At the MACE-MPA-0 (machine-learned potential) level, HfN [P63/mmc, hexagonal] (+3.6% axial strain along [0001] at fixed cross-section) shows a softest optical mode frequency at q = 0 (negative if unstable) of 103.7 cm⁻¹.
At the PBEsol level, CrNbTe4 [Cmmm, orthorhombic] shows a crystal density of 6.804 g cm⁻³, an average nearest-neighbor distance ⟨dNN⟩ of 2.648 Å, a lattice parameter along the a axis of 9.139 Å, a lattice parameter b of 9.281 Å and a mean Te-site bond distance (CN = 3) of 2.686 Å.
According to PBE, BaGeO3 [R32, rhombohedral] (remark: doubtful) has a hole conductivity effective mass (directional harmonic mean) of 2.128 m_0.
According to PBEsol, Al2Se3 [R3] (+2.25% biaxial strain in the (0001) plane) has a volume per atom of 25 Å^3/atom. Measurements on unstrained Al2Se3 (Cc) find a volume of 24.63 Å³/atom (diffraction).
According to PBE+D3(BJ), MoSnTe4 [P21/m, monoclinic] (at p = 4 GPa) has a volume per atom of 25 Å^3/atom.
At the PBE level, ordered Hf0.5Zr0.5O2 [Pmmn, orthorhombic] (under uniaxial strain of -1% in the [100] direction) shows a largest Hf–ligand distance in the first coordination shell of 2.073 Å and a mean transverse strain ε_trans of 0.360 %.
According to GFN1-xTB (tight binding), ordered GaP0.5As0.5 [Cm, monoclinic] has a volume per atom of 23 Å^3/atom.
At the PBE level, ordered Mg0.5Zn0.5SnO3 [R3, rhombohedral] shows a crystal density of 5.951 g cm⁻³, an average nearest-neighbor distance ⟨dNN⟩ of 2.056 Å, a lattice parameter along the a axis of 5.347 Å, a c-axis length of 14.30 Å and a mean Mg-site bond distance (CN = 6) of 2.148 Å.
According to revTPSS, O6SnSr2Ti [Fm-3m, cubic] ((001) in-plane biaxial strain of -2%) has a calculated bandgap of 3.4 eV.
According to LAK, Ge3Pb [P63mc, hexagonal] has a near-Fermi-level density of states (DOS, window half-width ≈ 0.2 eV) of 0.111 states/eV per atom.
At the r2SCAN level, ordered Cd3SnSe3.5Te0.5 [Pm, monoclinic] (remark: doubtful: it includes the strain energy of another functional's geometry) shows a formation energy of -0.6 eV/atom.
According to LDA, rocksalt LuN ((001) in-plane biaxial strain of +1.6%) has a volume per atom of 13 Å^3/atom. Experiment gives unstrained LuN (Fm-3m) a volume of 13.53 Å³/atom (diffraction).
According to GW (G0W0 from PBE), O6Pb2SnTi [P4mm, tetragonal] has a calculated smallest direct gap of 3.485 eV.
According to PBE, LiO2Sb [P4mm, tetragonal] has a calculated smallest direct gap of 1.751 eV.
At the GW (G0W0 from PBE) level, SnSi2C3 [P3m1] (-2% biaxial strain in the (0001) plane) shows a calculated bandgap of 0.8 eV.
At the PBE level, ordered Ba0.25Sr0.25Ca0.5TiO3 [I4/mmm, tetragonal] ((001) in-plane biaxial strain of +3%) shows an electron effective mass m* of 0.63 m_0.
According to PBE+D3, Na2O4SiZn [C2221, orthorhombic] (remark: doubtful) has a hole conductivity effective mass (directional harmonic mean) of 3.550 m_0.
At the RPBE level, K2CuBiBr6 [Fm-3m] shows a volume per atom of 35 Å^3/atom.
According to PBE+U, CsMn4O8 [I4/m] has a lattice parameter along the a axis of 10.07 Å and a c-axis length of 3.065 Å.
At the r2SCAN level, ordered SrZr0.5Ti0.5O3 [P4/mmm, tetragonal] shows a formation energy of -3.5 eV/atom.
At the MEAM (force field) level, dhcp Al shows a shear modulus (VRH average) of 30.98 GPa, a VRH Young's modulus of 82.19 GPa, an E − E_fcc of 15.59 meV per atom, a Poisson's ratio (Voigt–Reuss–Hill average) of 0.326, an aggregate compressional wave velocity VP of 6.674 km s⁻¹ and a S-wave velocity of the polycrystalline material of 3.388 km s⁻¹. In the lab, Al (Fm-3m) shows a shear modulus of 26 GPa (typical value), a Young's modulus of 70 GPa (bulk), a longitudinal speed of sound of 6.26 km/s (from measured elastic properties) and a transverse speed of sound of 3.08 km/s (polycrystal, 293 K). In the lab, Al (fcc, Fm-3m) shows a Poisson's ratio of 0.33.
At the TPSS level, WMoP3Bi [Cm] (remark: doubtful: it includes the strain energy of another functional's geometry) shows a formation energy of -0.1 eV/atom.
At the r2SCAN level, an ultrathin sheet of OPb shows a calculated smallest direct gap of 3.275 eV.
At the PBE level, InN [F-43m] (-1.5% biaxial strain in the (001) plane) shows a crystal density of 6.714 g cm⁻³, an average nearest-neighbor distance ⟨dNN⟩ of 2.180 Å, a minimum distance from N to its nearest neighbors of 2.180 Å, a largest N–ligand distance in the first coordination shell of 2.180 Å and a strain component in the direction normal to (001) of 1.887 %. When unstrained InN (cubic, F-43m) is measured, the density is 6.97 g/cm³ (X-ray).